Within r²SCAN+rVV10, In6N3S2O in C2/m is found to have a cell volume per atom of 15.8 Å³/atom.
ordered Mg2Si0.5Ge0.5O4 in F-43m was studied in GGA-PBEsol, where its cell volume per atom equals 9.7 Å³/atom.
Within r²SCAN+rVV10, Zr2CO in R-3m is found to have a cell volume per atom of 12.6 Å³/atom.
Within r²SCAN+D4, CuAlCOCl4 in P-1 is found to have a cell volume per atom of 23.2 Å³/atom. Experiment gives CuAlCOCl4 (P-1) a volume of 24.41 Å³/atom (298 K, diffraction).
TiSi3C4 in P-4m2 (at 8 GPa) was studied in WC, where its cell volume per atom equals 10.7 Å³/atom.
w-boron monoarsenide (at 4 GPa) was studied in r²SCAN, where its cell volume per atom equals 13.3 Å³/atom. Experiment gives BAs (F-43m) at ambient pressure a volume of 13.63 Å³/atom (diffraction).
Within WC, BaCu2O2 in I4_1/amd (at 6 GPa) is found to have a cell volume per atom of 15.0 Å³/atom. Experiment gives BaCu2O2 (I41/amd) at ambient pressure a volume of 16.48 Å³/atom (diffraction).
AgCa2GaSe4 in I-42m was studied in HSE, where its cell volume per atom equals 30.3 Å³/atom.
Within r²SCAN+rVV10, ordered Cs0.5Rb0.5H2P in Pm is found to have a cell volume per atom of 23.9 Å³/atom.
tin niobate (SnNb2O6) in C2/c (-4.5% biaxial strain in the (001) plane) was studied in r²SCAN, where its cell volume per atom equals 12.4 Å³/atom. In experiments on unstrained SnNb2O6 (C2/c), the volume is 12.87 Å³/atom (diffraction).
TaMn4Ru in F-43m (+2% biaxial strain in the (111) plane) was studied in MACE-MPA-0 (machine-learned potential), where its cell volume per atom equals 12.7 Å³/atom.
Zn6Se2Te3S in P1 was studied in SevenNet-0+D3(BJ) (machine-learned potential), where its cell volume per atom equals 24.8 Å³/atom.
Within vdW-DF-cx, A-lanthanum(III) oxide (+2% uniaxial strain along [1-100]) is found to have a cell volume per atom of 16.2 Å³/atom. Measurements on unstrained La2O3 (Ia-3) find a volume of 18.62 Å³/atom (diffraction).
TiAl3-type TaPd3 (+1.5% biaxial strain in the (001) plane) was studied in revTPSS, where its cell volume per atom equals 15.2 Å³/atom. As measured, unstrained TaPd3 (I4/mmm) has a volume of 15.01 Å³/atom (diffraction).
alpha-NaAlO2 in R-3m was studied in GGA-PBEsol, where its cell volume per atom equals 9.5 Å³/atom.
Within LAK, TaPt in P4/nmm is found to have a cell volume per atom of 17.3 Å³/atom.
V2AuCu in P4/mmm was studied in MACE-MPA-0 (machine-learned potential), where its cell volume per atom equals 14.2 Å³/atom.
KBiTi2O6 in P4mm was studied in vdW-DF3-opt1, where its cell volume per atom equals 12.3 Å³/atom.
CuAu3Ag8 in C2/m was studied in EAM (force field), where its cell volume per atom equals 16.5 Å³/atom.
Cs2RbWF6 in Fm-3m was studied in r²SCAN+D3(BJ), where its cell volume per atom equals 20.4 Å³/atom.
Ti4NiPt3Ge4 in P-43m was studied in r²SCAN, where its cell volume per atom equals 16.9 Å³/atom.
TiRuCN in P-3m1 was studied in PET-MAD-S 1.6 (machine-learned potential), where its cell volume per atom equals 10.2 Å³/atom.
Within PBEsol+D3, Cs3AuBr2 in I4/mmm is found to have a cell volume per atom of 43.2 Å³/atom.
Within rVV10, 2H-SnS2 in P-3m1 is found to have a cell volume per atom of 23.6 Å³/atom.
Cu2CdGeS3Se in Cm was studied in LDA, where its cell volume per atom equals 19.7 Å³/atom.
Within LDA+SOC, dimercury difluoride (HgF) in I4/mmm (at 8 GPa) is found to have a cell volume per atom of 15.1 Å³/atom. As measured, HgF (I4/mmm) at ambient pressure has a volume of 18.25 Å³/atom (diffraction).
TiClI3 in P6_3mc (at 1.5 GPa) was studied in HSE06+D3, where its cell volume per atom equals 37.3 Å³/atom.
Within r²SCAN, NbW2MoSi8 in Cmmm is found to have a cell volume per atom of 13.7 Å³/atom.
Within r²SCAN+SOC, Rb2NaGaI4 in P2/m is found to have a cell volume per atom of 42.4 Å³/atom.
ordered Sn0.5Ge2.5C in R3m (+0.75% biaxial strain in the (0001) plane) was studied in HSE, where its cell volume per atom equals 18.8 Å³/atom.
Within PET-OMat-S (machine-learned potential), Al2GaN2As in P3m1 is found to have a cell volume per atom of 14.2 Å³/atom.
Ag2ZnSiTe4 in I-4 was studied in r²SCAN, where its cell volume per atom equals 29.9 Å³/atom.